First-principles data

(001) nickel phosphorus trisulfide surface (No. 12) | HSE06, as a correction to r²SCAN+rVV10 | ionization energy (HSE06) 6.78 eV | hybrid-functional (HSE06) electron affinity at the most stable facet 3.84 eV [experiment: NiPS3 (C2/m): ionisation energy 6.2 eV (UV photoelectron spectroscopy)]
(100) GeO4W surface (No. 12), against: TiO2 | HSE06, as a correction to r²SCAN+rVV10 | ionization energy (HSE06) 4.54 eV | EA (HSE06) 3.46 eV
Li2CdGeSe2S2 (Pmn21), (010) surface, against: water | HSE06, as a correction to r²SCAN+rVV10 | ionization energy (HSE06) 6.46 eV | EA (HSE06) 3.31 eV
(01-12) B2HfO6Sr surface (No. 148), against: GaN | HSE06, as a correction to r²SCAN | ionization energy (HSE06) 8.51 eV | EA (HSE06) 1.47 eV
(010) thallium triiodide surface (No. 63), against: TiO2 | HSE06, with the vacuum from r²SCAN+rVV10 | ionization energy (HSE06) 6.56 eV | EA (HSE06) 5.21 eV
(001) Al2Be2CsSbTe4 surface (No. 113) | HSE06, as a correction to r²SCAN+rVV10 | ionization energy (HSE06) 1.35 eV | hybrid-functional (HSE06) electron affinity at the most stable facet -0.65 eV
(010) GeMgO6Y2 surface (No. 14), against: GaAs | HSE06, as a correction to r²SCAN | ionization energy (HSE06) 7.77 eV | EA (HSE06) 1.00 eV
(101) Na3NbSe4 surface (No. 114), against: InP | HSE06, as a correction to r²SCAN+rVV10 (remark: about 1.5 eV more on a face of like energy) | ionization energy (HSE06) 4.81 eV | EA (HSE06) 2.78 eV
(01-12) As3CsO12Zr2 surface (No. 167) | HSE06, as a correction to r²SCAN+rVV10 | ionization energy (HSE06) 8.72 eV
(110) As2BeO6 surface (No. 15), against: GaAs | HSE06, as a correction to r²SCAN+rVV10 | ionization energy (HSE06) 10.76 eV | EA (HSE06) 5.61 eV
(110) HfO6Ti2 surface (No. 12) | HSE06, as a correction to r²SCAN+rVV10 | ionization energy (HSE06) 8.16 eV | hybrid-functional (HSE06) electron affinity at the most stable facet 3.50 eV
BiScO4 (P2/c), (11-1) surface | HSE06, as a correction to r²SCAN+rVV10 (remark: a learned potential puts a cut that couldn't be used 0.09 J/m² lower) | ionization energy (HSE06) 8.47 eV | hybrid-functional (HSE06) electron affinity at the most stable facet 5.76 eV
(001) O32Ti13W2 surface (No. 5) | HSE06, as a correction to r²SCAN+rVV10 | ionization energy (HSE06) 9.69 eV | hybrid-functional (HSE06) electron affinity at the most stable facet 7.26 eV
(010) AlCaGeN3 surface (No. 9) | HSE06, as a correction to r²SCAN | ionization energy (HSE06) 5.74 eV | EA (HSE06) 1.10 eV
(102) AsBa2F surface (No. 14) | HSE06, as a correction to r²SCAN+rVV10 | ionization energy (HSE06) 2.78 eV | hybrid-functional (HSE06) electron affinity at the most stable facet 0.84 eV
(001) BiF8Ga surface (No. 2) | HSE06, as a correction to r²SCAN+rVV10 | ionization energy (HSE06) 12.30 eV | hybrid-functional (HSE06) electron affinity at the most stable facet 7.23 eV
LiNbMoO6 (P-421m), (110) surface | HSE06, with the vacuum from r²SCAN+rVV10 | ionization energy (HSE06) 8.37 eV | EA (HSE06) 4.88 eV
(010) CaGaGdHfO6 surface (No. 7), against: GaN | HSE06, as a correction to r²SCAN | ionization energy (HSE06) 7.64 eV | EA (HSE06) 1.06 eV
(100) PaS4Sc surface (No. 12) | HSE06, with the vacuum from r²SCAN+rVV10 | ionization energy (HSE06) 6.92 eV | EA (HSE06) 4.56 eV
(001) ordered CsAgTe0.5S0.5 surface (No. 51) | HSE06, as a correction to r²SCAN+rVV10 | ionization energy (HSE06) 1.87 eV | hybrid-functional (HSE06) electron affinity at the most stable facet 0.05 eV
(001) F8NbTl surface (No. 2) | HSE06, with the vacuum from r²SCAN+rVV10 | ionization energy (HSE06) 11.38 eV | hybrid-functional (HSE06) electron affinity at the most stable facet 6.82 eV
LaBiO4 (C2/c), (12-1) surface | HSE06, as a correction to r²SCAN | ionization energy (HSE06) 7.25 eV | EA (HSE06) 4.79 eV
(0001) molybdenum disulfide surface (No. 194) | HSE06, as a correction to r²SCAN+rVV10 | ionization energy (HSE06) 5.48 eV | hybrid-functional (HSE06) electron affinity at the most stable facet 4.25 eV [experiment: MoS2 (2H monolayer, P63/mmc): ionisation energy 6.02 eV (monolayer, UPS); MoS2 (P63/mmc): electron affinity 4 eV]
(100) Nb3O8Tl surface (No. 12), against: water | HSE06, as a correction to r²SCAN+rVV10 | ionization energy (HSE06) 6.45 eV | EA (HSE06) 3.15 eV
CaMgGaTaO6 (Pc), (010) surface, against: SiC | HSE06, as a correction to r²SCAN (remark: about 1.4 eV less on a face of like energy) | ionization energy (HSE06) 8.82 eV | EA (HSE06) 2.99 eV
(010) FH5In3O8Tl surface (No. 31) | HSE06, as a correction to r²SCAN+rVV10 | ionization energy (HSE06) 7.46 eV | hybrid-functional (HSE06) electron affinity at the most stable facet 4.97 eV
In2O(NH)(OH)Cl (P21), (100) surface | HSE06, as a correction to r²SCAN+rVV10 | ionization energy (HSE06) 8.39 eV | hybrid-functional (HSE06) electron affinity at the most stable facet 5.62 eV
(100) FGaH2O2 surface (No. 19), against: InP | HSE06, as a correction to r²SCAN+rVV10 (remark: about 0.6 eV more on a face of like energy) | ionization energy (HSE06) 9.38 eV | EA (HSE06) 3.41 eV
(131) In2Na3S6Y surface (No. 12), against: water | HSE06, as a correction to r²SCAN | ionization energy (HSE06) 6.04 eV | EA (HSE06) 2.96 eV
(0001) MgNiO3 surface (No. 148) | HSE06, as a correction to r²SCAN+rVV10 | ionization energy (HSE06) 9.38 eV | hybrid-functional (HSE06) electron affinity at the most stable facet 6.27 eV
(100) BCa4Ga5Hf2La2O28Si4 surface (No. 5), against: SiC | HSE06, as a correction to r²SCAN | ionization energy (HSE06) 7.97 eV | EA (HSE06) 2.07 eV
(001) Cu2S4SrTi surface (No. 17) | HSE06, as a correction to r²SCAN+rVV10 | ionization energy (HSE06) 3.51 eV | hybrid-functional (HSE06) electron affinity at the most stable facet 1.37 eV